DFT results

AlBiMnSc2 [P21/m] by r²SCAN+rVV10 => net magnetic moment μ 0.00 μ_B/atom
BiCoO6SbSr [Ama2] by r²SCAN+U => highest magnetic moment on any atom 2.57 μ_B, μ_0M 0.00 T, energy of the lowest non-ferromagnetic order relative to the ferromagnetic state -4 meV per magnetic atom
HfLiMgNbO6 [R3] by G0W0 with the Bethe-Salpeter equation (from r²SCAN) => computed optical gap E_opt from G_0W_0 plus the Bethe-Salpeter equation 5.07 eV, G0W0-BSE energy of the first direct exciton 5.10 eV, computed binding energy of the exciton associated with the optical gap 1.38 eV
F11K5O2TiW [Cm] by r²SCAN => formation energy from the elements -3.14 eV per atom
GaCl2F [P-1] by r²SCAN+rVV10 => density ρ 3.21 g/cm³, formation energy with respect to competing phases 41 meV/atom, energy of cohesion 3.49 eV per atom
BaCo2NbN3 [Cc] by r²SCAN => computed direct band gap 0.25 eV
Cu4S3Zn [C2] by r²SCANh => mean atomic volume 16.0 Å³ per atom
Pd3C2 [P31m] by r²SCAN (remark: the magnetic order is undecided) => net magnetic moment μ 0.26 μ_B/atom
ilmenite-type MnNiO3, start: HSE06 by G0W0 from HSE06 => bandgap from single-shot GW on top of HSE06 3.47 eV, smallest direct QP gap between same-spin bands from one-shot GW on HSE06 3.55 eV, spin splitting of the conduction band edge (HSE06+G0W0) 0.26 eV, VBM spin splitting (G0W0, HSE06 starting point) 0.09 eV; vs lab value: MnNiO3 (rhombohedral, R-3): band gap = 2.2 eV (nanostructure, UV-visible absorption)
Ba2CaMnSe4 [Pnma] by r²SCAN => highest magnetic moment on any atom 4.10 μ_B, μ_0M 0.00 T, energy of the lowest non-ferromagnetic order relative to the ferromagnetic state -59 meV per magnetic atom
CoI7TiY [C2] by r²SCAN+U+rVV10 => density ρ 4.26 g/cm³, formation energy with respect to competing phases 189 meV/atom
O8RuTi3 [Cm] by r²SCAN+U => net magnetic moment μ 0.06 μ_B/atom
SrMo6Se5S [Pm] by HSE => computed direct band gap 0.15 eV
MgAgAs-type GePtTi by HSE => computed direct band gap 2.55 eV, computed band-gap energy (incl. SOC) 1.52 eV
Sr2OsC2 [P-3m1] by r²SCAN => net magnetic moment μ 0.00 μ_B/atom
Ge2La3Nb2 [Cmmm] by r²SCAN => mean atomic volume 26.2 Å³ per atom